{"formula": "NbRu4Al3 intermetallic", "sg": "Cmmm, No. 65", "case": "ε_biax = +1.6% in the (100) plane", "xc": "GGA-PBEsol", "electronic DOS in a window of about ±0.2 eV centered on the Fermi energy [states/eV per atom]": 0.497, "strain energy per atom [meV atom⁻¹]": 9.300, "average in-plane normal stress (+ tensile, − compressive) [GPa]": 6.584}
{"formula": "SnZnSSe", "sg": "P3m1, No. 156", "xc": "GW (G₀W₀@PBEsol)", "calculated direct band gap [eV]": 1.651}
{"formula": "Mg14Si5O24", "sg": "Pbam", "case": "+1% biaxial strain in the (001) plane", "xc": "GGA-PBEsol", "volume per atom [A^3/atom]": 10, "measured": "unstrained Mg14Si5O24 (Pbam): volume 9.72 Å³/atom (diffraction)"}
{"formula": "FeBiTe (iron bismuth telluride)", "sg": "P21/c, No. 14", "xc": "HSEsol", "calculated bandgap [eV]": 0.7}